Computed values

NaI (space group Fm-3m) by DFT-PBEsol => m_e* 0.26 m₀
hexagonal dilithium peroxide (space group P63/mmc, No. 194), at 1.5 GPa by r2SCAN+rVV10 => calculated smallest direct gap 2.769 eV [experiment: LiO (P63/mmc) at ambient pressure: optical gap = 3.0 eV (powder, 295 K, UV/Vis diffuse reflectance)]
zinc-blende cadmium(II) sulfide (space group F-43m, No. 216) by DFT-PBE => volume 25.9 Å3/atom [experiment: volume = 24.81 Å³/atom (diffraction)]
γ-titanium monoaluminide (space group P4/mmm, No. 123) by DFT (LDA) => volume 15.4 Å3/atom
LiCdN (lithium cadmium nitride) (space group F-43m, No. 216), on the lattice of LiZnN by DFT-HSE06 => calculated E_gap 0.91 eV
CuAl (space group P63/mmc) by PET-OMat-S (machine-learned potential) => C44 36.84 GPa, Voigt-Reuss-Hill Poisson ratio ν_VRH 0.346, polycrystalline longitudinal elastic wave velocity v_l 5.341 km/s, transverse elastic wave velocity in the polycrystal 2.590 km/s, Debye temperature (elastic) 363.2 K
TaTiAl6 intermetallic (space group Cmmm, No. 65) by DFT-PBEsol => bulk elastic modulus 126 GPa
NaCl-type rubidium iodide by DFT-PBEsol => volume 48.6 Å3/atom [experiment: volume = 49.21 Å³/atom (diffraction)]
AlBP2 (space group P-4m2, No. 115), at 10 GPa by PBE+D3(BJ) => calculated E_gap 0.30 eV
rock-salt strontium monoselenide, -1.6% uniaxial strain along [110] by r2SCAN+D3(BJ) => calculated smallest direct gap 3.143 eV [experiment: unstrained SrSe (Fm-3m): smallest direct gap = 4.47 eV (single crystal, optical spectra)]
YPt2Sn intermetallic (space group Fm-3m, No. 225) by LAK => electronic DOS in a window of about ±0.2 eV centered on the Fermi energy 0.472 states/eV per atom, mean Fermi velocity ⟨v_F⟩ 8.180 10⁵ m/s
Al2AsP (space group P-4m2, No. 115), 2 + 2 superlattice by r2SCANh => calculated E_gap 2.28 eV